DFT results

r²SCAN gives Ru4Os5Ga3Al3Si9 (P-1) (temperature: 300) a four-phonon (4ph) share of scattering among the phonons responsible for heat transport at 300 K from the Peierls–Boltzmann equation in r2SCAN of 6.7 % and a phonon MFP at 50% of cumulative κ_L at 300 K from the Boltzmann transport equation with r2SCAN of 70.2 nm.

vdW-DF-cx predicts that ε-GaSe has a formation energy from the elements of -0.5 eV/atom. In the lab, it shows a formation enthalpy of -159 kJ/mol, or -0.824 eV/atom (298 K).

r²SCAN predicts that Mg5Ga6O14 (Pmma) has an average volume per atom of 10 Å3/atom.

r2SCAN+U gives Cd2NiO4 (C2/m) a ρ of 6.73 g/cm3 and an energy above the lowest-energy combination of other phases of 87 meV/atom.